With r²SCAN, we obtain for Be3Ni5GeSi [R3m] a formation energy per atom of -0.41 eV per atom.
Calculations on Al9Ni3Dy(10-10) [R32] (NSP calculation) with r²SCAN yield a specific surface energy of 1.63 J/m².
With AMSET without the carriers' screening of phonons (r2SCAN's bands fitted to HSE06's, with spin-orbit coupling), we obtain for SnGa4O8 [C2/m] an AMSET electron drift mobility at T = 900 K of 17 cm² V⁻¹ s⁻¹, an AMSET-calculated power factor (PF) at 900 K, maximised over electron concentration of 2.5 μW/(cm K²), a thermoelectric power from AMSET for 10¹⁹ electrons/cm³ at 900 K of -263 μV/K, a peak n-type ZT at 900 K with an assumed lattice thermal conductivity of 0.18, an AMSET electron mobility along the second-best axis at 900 K of 17 cm² V⁻¹ s⁻¹ and an inverse electron lifetime due to polar phonons in the impurity-free crystal at 900 K of 338.1 per ps.
With r2SCAN+U, we obtain for VNiCs4O6 [P-1] a crystallographic density D_x of 4.24 g cm⁻³ and an energy above the convex hull of competing phases of 73 meV per atom.
Calculations on Zn2InSbO6 [R3] with HSE06 yield a net spin moment of 0.00 μ_B/atom.
Calculations on Bi2Ga4O9 [Pbam] with r²SCAN yield a K_0 of 104 GPa. Experimentally, it has a bulk modulus of 102 GPa (synchrotron powder XRD in diamond anvil cell).
With r2SCAN+U, we obtain for Sr3Cu4O8 [P21/c] a K_0 of 95 GPa.
Calculations on ordered BaGe2Te1.5Se3.5 [F-43m] with r2SCAN+rVV10 yield a formation energy per atom of -0.76 eV per atom.